- M'-YTaO4 [P2/c]: GLLB-SC theoretical E$_{g}$ (direct) 6.978 eV; vs observed: YTaO4 (C2/c): band gap = 5.0 eV (transmittance)
- zinc-blende AlP [F-43m]: GW (G0W0 from PBE) theoretical E$_{g}$ (direct) 4.110 eV; vs observed: smallest direct gap = 3.58 eV (zincblende, 300 K)